DFT results

Ge₄SiC (P3m1, #156) by DFT-PBEsol → mean atomic volume 18.4 Å3/atom
C₂₀H₈S₂ (P2₁/c, #14), at 3 GPa by rVV10 → mean atomic volume 9.3 Å3/atom [experiment: C20H8S2 (P21/c) at ambient pressure: volume 10.75 Å³/atom (173 K, diffraction)]
Ge₅MgSe₄Te₂ (Pmm2, #25) by DFT (r2SCAN) → reflectivity at 589 nm 54.36 %, index of refraction n for 589 nm light 4.320, k at 589 nm 3.092, index of refraction n for 193 nm light 0.967, k at 193 nm 2.115
Mo₃CrAl₂C₂ (P3m1, #156) by SevenNet-0 (machine-learned potential) → C44 36.86 GPa, Poisson's ratio from the Hill-averaged bulk and shear moduli 0.365, speed of sound (longitudinal, polycrystalline) 5.840 km/s, transverse elastic wave velocity in the polycrystal 2.690 km/s, elastic Debye temperature θ_D 385.3 K
Ca₃YNP₂ (Immm, #71), +1.5% uniaxial strain along [001], other dimensions held by GW (G₀W₀@HSE06) → computed E_g^dir 1.994 eV
BaBi (P6₃/mmc, #194) by MACE-MPA-0 (machine-learned potential) → C44 14.75 GPa, Poisson's ratio from the Hill-averaged bulk and shear moduli 0.272
BeCuGaSe₃ (Cc, #9), +1% biaxial strain in the (001) plane by hybrid DFT (HSE06) → mean atomic volume 20.6 Å3/atom
CO₂-III (Cmce, #64), at 2 GPa by HSE06+D3 → conduction-band effective mass 0.71 m_e
COSe (R3m, #160) by SevenNet-l3i5+D3(BJ) (machine-learned potential) → C11 2.60 GPa, C12 1.80 GPa, C13 1.84 GPa, C33 25.79 GPa, C44 0.07 GPa
TiPt₂S₃Se₃ (P3m1, #156), -0.8% biaxial strain in the (0001) plane by r²SCAN+D3(BJ) → strain energy E_s 1.476 meV/atom, mean in-plane normal stress in the tension-positive convention -1.422 GPa
BaHgAsF (P4/nmm, #129), at 4.5 GPa by vdW-DF3-opt2 → mean atomic volume 21.3 Å3/atom
KHTeO₃ (P-1, #2) by DFT (r2SCAN) → mean atomic volume 16.4 Å3/atom